Computed values

When B19 PdTi (-1.2% [100] uniaxial strain) is calculated with hybrid DFT (HSE06), the density of states within about 0.2 eV of the Fermi level is 0.746 states/eV per atom, the mean Fermi velocity is 3.889 10⁵ m/s, the energy relative to the unstrained cell is 1.218 meV/atom and the uniaxial stress, positive in tension is -2.133 GPa.

We ran DFT (r2SCAN) on NiZrSi in P6_3mc (cell parameters taken from ZrPdSi) and found that its density of states within about 0.2 eV of the Fermi level is 0.245 states/eV per atom.

We ran DFT (LDA) on Fe7Ta in Fm-3m (cell parameters taken from TaPd7) and found that its density of states within about 0.2 eV of the Fermi level is 1.418 states/eV per atom, its spin polarisation near the Fermi level is -84.71 % and its largest spin moment on one atom is 2.969 μB.

We ran DFT-PBEsol on Pd7Ta in Fm-3m and found that its density of states within about 0.2 eV of the Fermi level is 0.840 states/eV per atom.

When Ni3Co3FeMn in P4mm is calculated with DFT (LDA), the density of states within about 0.2 eV of the Fermi level is 1.377 states/eV per atom, the spin polarisation near the Fermi level is 12.83 % and the largest spin moment on one atom is 2.542 μB.

When Cu3Fe3C2 in R32 is calculated with DFT-PBEsol, the density of states within about 0.2 eV of the Fermi level is 0.724 states/eV per atom, the spin polarisation near the Fermi level is -29.90 % and the largest spin moment on one atom is 1.296 μB.

We ran DFT-PBEsol on Hf2CoCu3Al2 in P3m1 (+1.6% uniaxial strain along [11-20], other dimensions held) and found that its density of states within about 0.2 eV of the Fermi level is 0.536 states/eV per atom, its energy relative to the unstrained cell is 2.992 meV/atom and its uniaxial stress, positive in tension is 4.031 GPa.

When La2NiAl4Ge2 in I4/mmm (+1.2% biaxial strain in the (100) plane) is calculated with DFT-PBEsol, the density of states within about 0.2 eV of the Fermi level is 0.506 states/eV per atom, the energy relative to the unstrained cell is 2.925 meV/atom and the mean in-plane stress, positive in tension is 1.983 GPa.

We ran r2SCAN+rVV10 on Ni2RuAl4 in R3m and found that its density of states within about 0.2 eV of the Fermi level is 0.649 states/eV per atom.

We ran PBEsol+SOC on CoLi3C4 in Immm and found that its density of states within about 0.2 eV of the Fermi level is 0.239 states/eV per atom, its largest spin moment on one atom is 0.250 μB and its largest orbital moment on one atom, in size is 0.009 μB.

We ran DFT (r2SCAN) on IrCo3Ti2 in R-3m (under +2.25% shear between [11-20] and [0001]) and found that its density of states within about 0.2 eV of the Fermi level is 1.326 states/eV per atom, its energy relative to the unstrained cell is 2.370 meV/atom and its shear stress is 2.614 GPa.

We ran HLE17 on MoRh3Co2 in P-6m2 and found that its density of states within about 0.2 eV of the Fermi level is 0.858 states/eV per atom, its spin polarisation near the Fermi level is -29.50 % and its largest spin moment on one atom is 1.930 μB.

When Hg4SSe2Te in P4mm is calculated with DFT (r2SCAN), the density of states within about 0.2 eV of the Fermi level is 0.500 states/eV per atom.

We ran DFT-PBEsol on FeCo5 in Cmmm and found that its density of states within about 0.2 eV of the Fermi level is 0.996 states/eV per atom, its spin polarisation near the Fermi level is -64.31 % and its largest spin moment on one atom is 2.594 μB.

We ran DFT (r2SCAN) on In2Ca6O in Fm-3m (+2% biaxial strain in (110), no Poisson relaxation) and found that its density of states within about 0.2 eV of the Fermi level is 1.001 states/eV per atom, its energy relative to the unstrained cell is 5.945 meV/atom and its mean in-plane stress, positive in tension is 1.679 GPa.

When InNi4Gd in F-43m is calculated with hybrid DFT (HSE06) (remark: doubtful), the density of states within about 0.2 eV of the Fermi level is 0.458 states/eV per atom, the spin polarisation near the Fermi level is 9.51 % and the largest spin moment on one atom is 7.123 μB.

When AlFe2B2 MAB phase is calculated with DFT (r2SCAN), the density of states within about 0.2 eV of the Fermi level is 0.169 states/eV per atom, the spin polarisation near the Fermi level is 31.22 % and the largest spin moment on one atom is 1.626 μB. Measurements on it find an ordered moment of 1.19 μB (powder, for Fe, 2 K, saturation magnetization per Fe atom).

We ran BEEF-vdW on CdSnPbSe3 in I4mm and found that its density of states within about 0.2 eV of the Fermi level is 0.067 states/eV per atom.

We ran hybrid DFT (HSE06) on Cu2SnSiP4 in I-4 and found that its density of states within about 0.2 eV of the Fermi level is 0.396 states/eV per atom.

When V5Se4 in I4/m (on the lattice of Ta5Se4) is calculated with hybrid DFT (HSE06) (remark: doubtful: this method may have relaxed the cell to another structure than the given one), the density of states within about 0.2 eV of the Fermi level is 0.597 states/eV per atom.

When Hf2Fe2Zn in Immm is calculated with vdW-DF-cx, the density of states within about 0.2 eV of the Fermi level is 0.727 states/eV per atom.

When InMnNb2 in P4/mmm is calculated with hybrid DFT (HSE06), the density of states within about 0.2 eV of the Fermi level is 0.400 states/eV per atom and the mean Fermi velocity is 6.349 10⁵ m/s.

We ran optB88-vdW on Si2C3 in Imma (+1.6% biaxial strain in the (010) plane) (remark: doubtful: the k-mesh, or the interpolation on it, may be too coarse) and found that its density of states within about 0.2 eV of the Fermi level is 0.221 states/eV per atom.

When Ti4PbZnN2 in P-6m2 (ε_biax = +0.8% in the (0001) plane) is calculated with DFT (r2SCAN), the density of states within about 0.2 eV of the Fermi level is 0.578 states/eV per atom, the energy relative to the unstrained cell is 1.251 meV/atom and the mean in-plane stress, positive in tension is 1.779 GPa.

We ran DFT (LDA) on In2CaSb in P4/mmm and found that its density of states within about 0.2 eV of the Fermi level is 0.427 states/eV per atom.

When FeSi2 in C2/m is calculated with optB88-vdW, the density of states within about 0.2 eV of the Fermi level is 0.398 states/eV per atom.

When TaMoRh8 in Cmmm is calculated with hybrid DFT (HSE06), the density of states within about 0.2 eV of the Fermi level is 0.665 states/eV per atom.

When Ti2Te3 in R-3 (ε_biax = -3% in the (10-10) plane) is calculated with hybrid DFT (HSE06), the density of states within about 0.2 eV of the Fermi level is 0.434 states/eV per atom, the energy relative to the unstrained cell is 17.59 meV/atom and the mean in-plane stress, positive in tension is -4.026 GPa.

When Co5Cu3 in Pmm2 (cell parameters taken from Rh3Co5) is calculated with DFT (r2SCAN), the density of states within about 0.2 eV of the Fermi level is 0.650 states/eV per atom, the spin polarisation near the Fermi level is -59.65 % and the largest spin moment on one atom is 1.977 μB.

When Au3Ag3O4 in R-3m (+3.6% axial strain along [0001] at fixed cross-section) is calculated with DFT (r2SCAN), the density of states within about 0.2 eV of the Fermi level is 0.711 states/eV per atom, the energy relative to the unstrained cell is 3.750 meV/atom and the uniaxial stress, positive in tension is 2.221 GPa.

When VMoS3Se in Pm (cell parameters taken from HfVS3Se) is calculated with BEEF-vdW, the density of states within about 0.2 eV of the Fermi level is 0.684 states/eV per atom.

When AlPd3 in Pm-3m is calculated with DFT (r2SCAN), the density of states within about 0.2 eV of the Fermi level is 0.747 states/eV per atom, the mean Fermi velocity is 3.742 10⁵ m/s, the shear modulus (Hill average) is 57.52 GPa, the Young's modulus (Hill average) is 156.2 GPa, the elastic constant C11 is 222.6 GPa and the elastic constant C12 is 164.1 GPa.